Computed values

Calculations on SnPbCd2Br4I4 (P-1, #2) ((100)-plane biaxial strain: +0.75%) with HSE06 yield a theoretical lowest direct bandgap of 3.220 eV and a mh* (harmonic average over directions) of 1.130 mₑ.
When Al0.5In0.5N (alloy, wurtzite, P63mc) is measured, the optical gap is 2.56 eV (film, sputtered on sapphire, degenerate n-type 10^20-10^21 cm-3, Burstein-Moss shifted). Calculations on InAlN2 (P3m1, #156) with evGW0@r2SCAN yield a theoretical lowest direct bandgap of 2.338 eV.
Calculations on Rb2TiWN4 (I-4, #82) with HSE06 yield a theoretical lowest direct bandgap of 2.821 eV and a mh* (harmonic average over directions) of 0.661 mₑ.
Calculations on Cd3GeS3Te (Amm2, #38) with LDA yield a theoretical lowest direct bandgap of 1.284 eV.
With HSE06+D3(BJ), we obtain for BaP2O4H4 (Ccce, #68) a theoretical lowest direct bandgap of 6.736 eV and a mh* (harmonic average over directions) of 1.474 mₑ.
Calculations on C4HN5 (P2_1/c, #14) ((010)-plane biaxial strain: +1.6%) with HSE06+D3(BJ) yield a theoretical lowest direct bandgap of 5.237 eV.
With HSE06+D3(BJ), we obtain for C6Br3I3 (C2/c, #15) a theoretical lowest direct bandgap of 2.318 eV.
Calculations on Sn3Ge2Si7 (P3m1, #156) ((11-20)-plane biaxial strain: -1%) with rMS-RPBEl yield a theoretical lowest direct bandgap of 0.388 eV.
With B1WC, we obtain for chalcopyrite MgGeAs2 (under an applied pressure of 0.5 GPa) a theoretical lowest direct bandgap of 1.666 eV.
Calculations on Na2O (P4_2/mnm, #136) with rev-vdW-DF2 yield a theoretical lowest direct bandgap of 1.123 eV.
With HSE06, we obtain for Hg3Zn5S6Se2 (P3m1) (-0.8% biaxial strain in the (0001) plane) a theoretical lowest direct bandgap of 0.677 eV.
When SnS2 (P-3m1) is measured, the smallest direct gap is 2.88 eV (optical measurement). With HSE06+D3(BJ), we obtain for SnS2 (P-6m2, #187) a theoretical lowest direct bandgap of 1.254 eV and a median energy of optical transitions of 5.949 eV.
With vdW-DF, we obtain for CaVAsO6 (P312) a theoretical lowest direct bandgap of 1.854 eV.
Calculations on Zr5S4Se6 (P3m1, #156) with rev-vdW-DF2 yield a theoretical lowest direct bandgap of 0.884 eV.
With HSE06, we obtain for KTl2TaSe4 (I-42m, #121) a theoretical lowest direct bandgap of 2.825 eV and a mh* (harmonic average over directions) of 0.501 mₑ.
With HSE06, we obtain for B6PAs3Sb2 (P3m1, #156) a theoretical lowest direct bandgap of 1.850 eV.